DFT results

YTlSSe (P-6m2) | N12 | calculated direct gap E_g,dir 2.433 eV
Ca4Po3Te (Pm-3m), +3.6% biaxial strain in the (001) plane, other dimensions held | HSE | calculated band gap E_g 2.33 eV
AlGa2Sb3 (C222) | r²SCAN (remark: without LO-TO splitting) | maximum zone-center phonon frequency (no LO-TO splitting) 320 1/cm
Cl6LiNa2Rh (R3), uniaxially strained by -0.8% along [0001] | r²SCAN (remark: without LO-TO splitting) | maximum zone-center phonon frequency (no LO-TO splitting) 322 1/cm
As2BrLaO4 (P4/mmm) | GGA-PBEsol | average volume per atom 15.3 Å³ per atom
SnTe2Zn (P3m1) | rVV10 | lowest ω_opt(Γ) (< 0 if imaginary) 18.07 1/cm
Au4Cd3La2Zn (C222) | r2SCAN+D3(BJ)-ATM | D(E) averaged from about 0.4 eV below to about 0.4 eV above E_F 0.495 states/eV per atom | mixing enthalpy with respect to I4/mmm LaAu2Zn2 and I4/mmm LaAu2Cd2 8.536 meV atom⁻¹
Ca2CuRh3 (R-3m) | r²SCAN | formation energy -0.40 eV atom⁻¹
PtTa (Pmma) | LDA | bulk modulus B_0 281 GPa
As3In5P2 (I-4m2) | GGA-PBEsol | formation energy -0.19 eV atom⁻¹
BaGe3Pt (I4mm) | r2SCAN+SOC | average volume per atom 21.6 Å³ per atom [measured: volume 21.31 Å³/atom (293 K, diffraction)]
AuLiY (Cm) | r2SCAN+SOC | calculated band gap E_g 0.00 eV
Rb3AuI2 (I4/mmm) | WC (remark: doubtful) | hole conductivity effective mass (directional harmonic mean) 2.017 m_0
Br2CsI4In2Y (P1), uniaxially strained by +2% along [001] | r²SCAN | lowest ω_opt(Γ) (< 0 if imaginary) 24.76 1/cm | static refractive index n(0) averaged over directions 1.962
weberite-type La3O7Ta, uniaxially strained by -0.5% along [100] | HSE | calculated band gap E_g 5.03 eV [measured: unstrained La3O7Ta (orthorhombic weberite, Cmcm): band gap 4.6 eV]
AgHfPd2 (P4/mmm) | GGA-PBEsol | formation energy -0.57 eV atom⁻¹
rock salt cadmium monoxide, uniaxially strained by -0.8% along [001] | PET-OMat-S (machine-learned potential) | elastic strain energy 0.321 meV atom⁻¹ | uniaxial stress σ (positive in tension) -0.914 GPa
HgO3Sr2 (R-3m) | r²SCAN | hole conductivity effective mass (directional harmonic mean) 1.325 m_0
MgZn2S2Se (P3m1), on the lattice of CdZn2S2Se | WC | calculated band gap E_g 1.41 eV
CaCoGeSi2 (I4mm) | AM05 | calculated band gap E_g 0.00 eV
silicon monophosphide (R-3m), +2% biaxial strain parallel to (0001) | BLYP+D3 | average volume per atom 22.6 Å³ per atom [measured: unstrained SiP (Cmc21): volume 20.64 Å³/atom (293 K, diffraction)]
Sr2N2Cl (C2/c) | HISS | average volume per atom 19.8 Å³ per atom
Se3TeZr2 (P3m1) | r2SCAN+rVV10 | formation energy -1.44 eV atom⁻¹
RuTa3 (Immm) | WC | D(E) averaged from about 0.2 eV below to about 0.2 eV above E_F 0.557 states/eV per atom | Fermi velocity averaged over the Fermi surface 5.000 10⁵ m/s
AgAuSnO2 (C2/c) | BEEF-vdW | average electron effective mass 0.51 m_0
Al2GaInP2Sb2 (P2) | TASK | average electron effective mass 0.18 m_0
AsFeNb (F-43m) | PET-OMat-S+D3(BJ) (machine-learned potential) | lowest ω_opt(Γ) (< 0 if imaginary) 238.3 1/cm | lattice thermal conductivity at 300 K, averaged over x, y and z 40.33 W m-1 K-1 | isotopically pure lattice thermal conductivity κ_pure at 300 K, averaged over x, y and z 40.54 W m-1 K-1
AuCsS3 (C2/c) | HSE | calculated direct gap E_g,dir 3.037 eV
Ag2BiCl6In (R3) | r²SCAN (remark: doubtful) | average electron effective mass 2.88 m_0
ZrTiNi2Ge4 (P4mm), at 15 GPa | r²SCAN | a 3.639 Å | c 8.427 Å | density ρ 8.139 g/cm^3 | mean nearest-neighbour (NN) spacing 2.477 Å | shortest Ti nearest-neighbour distance 2.641 Å | distance from titanium to the furthest atom in its first coordination sphere 2.744 Å
Co2MgSi2Sr (P-3m1) | HSE | calculated band gap E_g 0.00 eV
magnesium metasilicate post-perovskite, applied [010]–[100] shear of +3.38% | rigid-ion Morse (force field) (remark: without LO-TO splitting) | maximum zone-center phonon frequency (no LO-TO splitting) 936 1/cm [measured: unstrained MgSiO3 (R-3): highest zone-centre phonon 802 cm⁻¹ (powder, 293 K, Raman spectroscopy)]